{"formula": "B1 C1 Ni2 Rh4 Sc2", "sg": "P4/mmm", "case": "2 + 2 superlattice", "xc": "vdW-DF", "N(E) within ~0.4 eV of E_F [states/eV per atom]": 0.462}
{"formula": "Cd1 O3 Si1", "sg": "Pm-3m", "lab value": "Cd1 O3 Si1 (monoclinic, P21/c): formation enthalpy -1189 kJ/mol (298 K)", "xc": "r2SCAN", "formation energy per atom [eV atom⁻¹]": -2.0}
{"formula": "Ge1 Ir2 Nb1 Si1 Ti1", "sg": "P-6m2", "case": "2 + 2 superlattice", "xc": "PET-OMat-S (machine-learned potential)", "arithmetic mean of the Voigt and Reuss shear moduli [GPa]": 87.67, "Young's modulus (Voigt–Reuss–Hill average) [GPa]": 230.8, "elastic modulus C11 [GPa]": 379.8, "elastic modulus C12 [GPa]": 219.6, "elastic modulus C13 [GPa]": 93.61, "elastic modulus C33 [GPa]": 339.2}
{"formula": "Sc2Se3", "case": "sheet, two layers, turned 180°, Se over a deeper Se", "xc": "r2SCAN", "VBM depth below vacuum [eV]": 6.6}
{"formula": "Bi1 Cs2 Pd1 Sb1", "sg": "Amm2", "case": "1 + 1 superlattice", "xc": "AM05", "remark": "doubtful: it includes the strain energy of another functional's geometry", "formation energy per atom [eV atom⁻¹]": -0.5}
{"formula": "Bi1 Cu1 In2 Pd1", "sg": "P3m1", "xc": "MS2", "N(E) within ~0.4 eV of E_F [states/eV per atom]": 0.391}
{"formula": "Ti2Nb2MoCo3", "sg": "P4/mmm", "case": "4 + 4 superlattice", "xc": "PET-OMat-S (machine-learned potential)", "formation energy per atom [eV atom⁻¹]": -0.2}
{"formula": "Ru2 V1 Zn1", "sg": "P4/mmm", "xc": "r2SCAN", "N(E) within ~0.4 eV of E_F [states/eV per atom]": 0.648}
{"formula": "B1 PbS", "lab value": "band gap 0.41 eV (powder, diffuse reflectance)", "xc": "HSE06", "theoretical E_g [eV]": 0.9}
{"formula": "Ag3 Ba4 Cu3", "sg": "P21/m", "case": "2 + 2 superlattice", "xc": "PBEsol", "formation energy per atom [eV atom⁻¹]": 0.0}
{"formula": "Cd2 Nb1 Zn1", "sg": "P4/mmm", "xc": "vdW-DF-C09", "theoretical E_g [eV]": 0.0}
{"formula": "Cd1 Hg1 Pb2 S3 Se1", "sg": "R3m", "case": "1 + 1 superlattice", "xc": "HSE06", "crystal density [g/cm^3]": 7.778, "mean nearest-neighbour distance [Å]": 2.828, "length of lattice vector a [Å]": 4.096, "c-axis lattice parameter [Å]": 39.78, "average distance from Cd to its 6 nearest neighbors [Å]": 2.812, "average distance from Hg to its 6 nearest neighbors [Å]": 2.797}
{"formula": "MoWN2", "sg": "P-6m2", "case": "2 + 2 superlattice", "xc": "PBEsol", "V/N [Å^3/atom]": 10}
{"formula": "YSeS", "sg": "Pmmm", "case": "1 + 1 superlattice", "xc": "PBEsol", "R(589 nm) [%]": 26.27, "n(589 nm)": 3.061, "k (589 nm)": 0.342, "n(193 nm)": 1.997, "k (193 nm)": 2.128}
{"formula": "Si1 Ti1 Zr1", "sg": "Pma2", "case": "2 + 2 superlattice", "xc": "r2SCAN", "average distance from Zr to its 5 nearest neighbors [Å]": 2.736}
{"formula": "S2 Se5 Sn4 Te1", "sg": "P3m1", "xc": "LDA", "N(E) within ~0.4 eV of E_F [states/eV per atom]": 0.163}
{"formula": "Co4 Ge1 Mn2 Si1", "sg": "P4/mmm", "case": "1 + 1 superlattice", "xc": "PBEsol", "formation energy per atom [eV atom⁻¹]": -0.4}
{"formula": "Co6 Mn1 Pt1", "sg": "Pmm2", "xc": "PBEsol", "remark": "doubtful", "V/N [Å^3/atom]": 11}
{"formula": "Hf2NiCu3AlGa", "sg": "P3m1", "case": "3 + 3 superlattice", "xc": "r2SCAN", "formation energy per atom [eV atom⁻¹]": -0.4}
{"formula": "Co1 Pt1 Ru1 Ta1", "sg": "Pmmm", "xc": "MACE-MPA-0 (machine-learned potential)", "compression modulus [GPa]": 280}
{"formula": "Ag1 Au1 Mg4 Ni1 Rh1", "sg": "P3m1", "case": "3 + 3 superlattice", "xc": "PBEsol", "formation energy per atom [eV atom⁻¹]": -0.3}
{"formula": "Ca1 Pt4 Sb4 Sr1", "sg": "P4/nmm", "case": "2 + 2 superlattice", "xc": "MS-PBEl", "remark": "doubtful: it includes the strain energy of another functional's geometry", "formation energy per atom [eV atom⁻¹]": -0.8}
{"formula": "Fe4 Ge1 Si1 Ti2", "sg": "P4/mmm", "case": "1 + 1 superlattice", "xc": "PET-OMat-S+D3(BJ) (machine-learned potential)", "arithmetic mean of the Voigt and Reuss shear moduli [GPa]": 150.2, "Young's modulus (Voigt–Reuss–Hill average) [GPa]": 371.5, "Poisson's ratio from the Hill-averaged bulk and shear moduli": 0.237, "longitudinal sound velocity v_l (polycrystalline) [km/s]": 7.546, "v_t (polycrystal) [km/s]": 4.432, "Debye temperature from elastic constants [K]": 649.9}
{"formula": "Co1 Cu2", "sg": "Cmcm", "xc": "MACE-MPA-0 (machine-learned potential)", "compression modulus [GPa]": 145}
{"formula": "Li1 Mg2 Y1", "sg": "P4/mmm", "case": "3 + 3 superlattice", "xc": "HSE06", "theoretical E_g [eV]": 0.0}
{"formula": "Mo1 Ni3", "sg": "P63/mmc", "xc": "r2SCAN+rVV10", "remark": "doubtful: it includes the strain energy of another functional's geometry", "formation energy per atom [eV atom⁻¹]": 0.0}
{"formula": "Ca1 Ga4 La1", "sg": "F-43m", "xc": "PBEsol", "V/N [Å^3/atom]": 20}
{"formula": "Cu4 Ge1 S3 Se3 Ti1", "sg": "Cm", "case": "2 + 2 superlattice", "xc": "r2SCAN", "crystal density [g/cm^3]": 4.913, "mean nearest-neighbour distance [Å]": 2.311, "length of lattice vector a [Å]": 6.665, "b [Å]": 11.34, "c-axis lattice parameter [Å]": 12.91, "conventional unit cell angle β [°]": 101.1}
{"formula": "Cs1 P1 Pb1", "sg": "R3m", "xc": "PET-OMAD-S (machine-learned potential)", "elastic modulus C44 [GPa]": 13.83, "ω_max(Γ) of the simulation cell [1/cm]": 250.0, "Poisson's ratio from the Hill-averaged bulk and shear moduli": 0.238, "longitudinal sound velocity v_l (polycrystalline) [km/s]": 2.528, "v_t (polycrystal) [km/s]": 1.483, "Debye temperature from elastic constants [K]": 150.6}
{"formula": "Pd1 Pt1 Sb2 Yb2", "sg": "Pmn21", "case": "2 + 2 superlattice", "xc": "HSE06", "V/N [Å^3/atom]": 24}
{"formula": "Er1 Ge3 Ir1", "sg": "I4mm", "xc": "r2SCAN", "net magnetic moment μ [Bohr magnetons per atom]": 0.5}
{"formula": "Ag2 Ba1 Ge1 Zn1", "sg": "Imm2", "xc": "HSEsol", "N(E) within ~0.4 eV of E_F [states/eV per atom]": 0.287}